We ran DFT (PBE) on a neutral Al-on-In antisite in InAlN2 (space group Pmc21) (32-atom cell) and found that its mean radial displacement of the defect's first coordination shell (positive outward) is -0.211 Å and its maximum change in position of a host atom is 0.220 Å. When a neutral Ag-on-Sn antisite in Li2AgSn (space group Fm-3m) (32-atom cell, from the pure elements) is calculated with LAK (remark: doubtful: it includes the strain energy of another functional's geometry), the formation enthalpy is 0.12 eV. We ran DFT (PBE) on LaMn2Ge2 (space group No. 139) and found that its density of electronic states g(E) within roughly 0.4 eV on either side of the Fermi level is 0.691 states/eV per atom, its electron spin polarization in an energy window around E_F is -24.49 % and its maximum spin magnetic moment on a single atom is 2.115 μB. In the lab, it shows an ordered moment of 3.13 μB (for Mn, roughly, the total of in-plane spiral and ferromagnetic components, at 28 K, by neutron diffraction, on a powder). We ran EAM (force field) on the (010) surface of AgAu2 (space group Immm) (8.2 Å film) and found that its surface energy per unit area is 1.03 J/m^2. When SiGe3N4O2 (space group No. 1) is calculated with SCAN, the electron effective mass m* is 0.37 m₀. When the ZrPtSi(001) surface (space group No. 62) (film thickness 15.2 Å) is calculated with DFT (PBE), the average distance from each atom to its closest neighbor is 2.578 Å, the slab thickness between the outermost nuclei is 13.84 Å and the minimum interatomic distance is 2.433 Å. When a neutral Ti-on-Hf antisite defect (Ti(Hf)) in HfTiN2 (space group No. 123) (calculated in a cell of 32 atoms) is calculated with DFT (LDA), the density of electronic states g(E) within roughly 0.4 eV on either side of the Fermi level is 0.382 states/eV per atom. We ran PET-OMAD-S (machine-learned potential) on P substituting for S (next to 3 Mo) in ZrMoS4 (space group P-6m2) (1 in 16) (remark: doubtful: it includes the strain energy of another functional's geometry) and found that its substitutional energy is 1.42 eV. When a neutral single vacancy (Vac(Mg)) in hcp elemental magnesium (space group No. 194) (36 atoms per supercell, pure elements as reference) is calculated with vdW-DF (remark: doubtful: it includes the strain energy of another functional's geometry), the formation enthalpy is 0.68 eV. When Mg (P63/mmc) is measured, the vacancy formation energy is 0.9 eV. When a sheet of Zr2SnPtS8 (space group C2/m) (1 layer) is calculated with LDA (VWN), the calculated direct gap E_g,dir is 0.900 eV. We ran DFT (r2SCAN) on the GaAlBAs3(11-20) surface (space group No. 156) (film thickness 3.8 Å) and found that its electron affinity χ is 3.81 eV. When NiZnSn2 (space group No. 164) is calculated with DFT (PBEsol) (remark: without LO-TO splitting), the highest phonon wavenumber at q = 0 (without LO–TO splitting) is 236 cm-1. We ran HSE06@PBE on the wurtzite zinc(II) sulfide(10-10) surface (space group No. 186) (film thickness 6.6 Å) and found that its calculated band gap is 3.56 eV. Measurements on bulk ZnS (2H, P63mc) find a band gap of 3.91 eV (2 K, gap at Gamma). When a sheet of Sb2SeTe2 (space group R3m) (3 layers) is calculated with hybrid DFT (HSE06) (remark: doubtful), the electron affinity χ is 5.25 eV. When antifluorite sodium monoxide is calculated with mBJ, the calculated band gap is 5.16 eV. When TlAlPAs (space group No. 156) is calculated with DFT (PBEsol), the volume is 24.8 Å³/atom. When the PtSeTe(11-20) surface (space group No. 156) (film thickness 7.8 Å) is calculated with DFT (PBEsol), the surface energy per unit area is 1.00 J/m^2. When the CaZn2P2(11-20) surface (space group No. 164) (film thickness 4.0 Å) is calculated with WC (remark: doubtful: it includes the strain energy of another functional's geometry), the surface energy per unit area is 0.80 J/m^2. We ran DFT (PBEsol) on the Y2Sc2InN5(100) surface (space group No. 12) (film thickness 19.1 Å) and found that its surface energy per unit area is 3.06 J/m^2. We ran DFT (PBE) on MgCdZn6O8 (space group No. 6) and found that its volume is 12.9 Å³/atom. We ran DFT (LDA) on Mg2SnPBr3 (space group No. 123) and found that its density of electronic states g(E) within roughly 0.4 eV on either side of the Fermi level is 0.128 states/eV per atom. We ran DFT (r2SCAN) on Mo2CSi (space group No. 31) and found that its volume is 12.9 Å³/atom. We ran DFT (PBEsol) on Ga2Al2PSb3 (space group No. 6) and found that its lattice parameter a is 6.932 Å, its lattice parameter b is 4.211 Å, its unit-cell edge length c is 7.297 Å and its conventional-cell β is 90.07 °. When a Pb-on-Bi substitution (Pb(Bi)) in Mg4GaBi (space group No. 166) (doped with 14.3% lead) is calculated with DFT (PBEsol), the lattice parameter a is 4.670 Å, the unit-cell edge length c is 23.52 Å, the average nearest-neighbor distance at the 8-coordinate dopant site is 2.958 Å and the change in cell volume per atom is -0.297 %.